Simulation summary

r2SCAN gives sodium silver fluoride (Na₄Ag₃F₈) (No. 65) a ρ of 4.51 g/cm^3, a cohesive energy of 3.45 eV atom⁻¹ and a density of states at the Fermi level of 0.174 per eV per atom.
r²SCAN+U gives vanadium oxide (V₃O₄) (No. 74) a V/N of 10.8 Å^3/atom.
r2SCAN predicts that intermetallic Mo₂Mn₄ZnAl (No. 166) has a maximum local magnetic moment of 3.53 μ_B, a magnetization of 1.13 T, an absolute value of the spin polarization at EF of 13 % and an E(lowest non-FM order) − E(FM) of 48 meV per magnetic atom.
r2SCAN predicts that intermetallic VCo₂Cu (No. 225) has a shear modulus of elasticity of 91 GPa and a Young's modulus E of 235 GPa.
r2SCAN predicts that SrCaGe (Pnma) has a ρ of 3.58 g/cm^3, an energy above the lowest-energy combination of other phases of 98 meV per atom and a cohesive energy of 3.22 eV atom⁻¹.
r²SCAN+U gives iron fluoride (FeF₃) (No. 140) a maximum local magnetic moment of 4.08 μ_B, a magnetization of 0.00 T and an E(lowest non-FM order) − E(FM) of -161.9 meV per magnetic atom. When FeF3 (Fd-3m) is measured, the ordered moment is 3.32 μB (for Fe, by neutron scattering). When FeF3 (R-3c) is measured, the saturation magnetisation is 0.004 T (300 K, weak net moment of antiferromagnet).
r2SCAN predicts that lithiated spinel LiTiO₂ has a calculated bandgap energy of 0.00 eV.
r²SCAN+rVV10 predicts that scandium rhodium oxide (Sc₃RhO₆) (No. 148) has a ρ of 4.80 g/cm^3, an energy above the lowest-energy combination of other phases of 11 meV per atom and a cohesive energy of 6.72 eV atom⁻¹.